DFT results

When AlBPSb (space group Pm, no. 6) is calculated with hybrid DFT (HSE06) (remark: doubtful: the k-mesh, or the interpolation on it, may be too coarse), the near-Fermi-level density of states (DOS, window half-width ≈ 0.2 eV) is 0.054 states/eV per atom.

As measured, unstrained Y2O3 (Ia-3) has a band gap of 5.6 eV (approximate value). When hexagonal yttrium sesquioxide (space group P-3m1, no. 164) (-3% uniaxial strain along [11-20], other dimensions held) is calculated with GLLB-SC, the calculated energy band gap is 7.65 eV.

In the lab, unstrained As2Te3 (C2/m) shows a volume of 28.45 Å³/atom (diffraction). When monoclinic diarsenic tritelluride (+2% uniaxial strain along [001]) is calculated with r2SCAN+D3(BJ), the V/N is 29.4 Å^3/atom.

When Rb$_4$K$_8$SbAsBi$_2$ (space group Imm2, no. 44) (at 1 GPa) is calculated with PBE0, the calculated minimum direct band gap is 1.136 eV.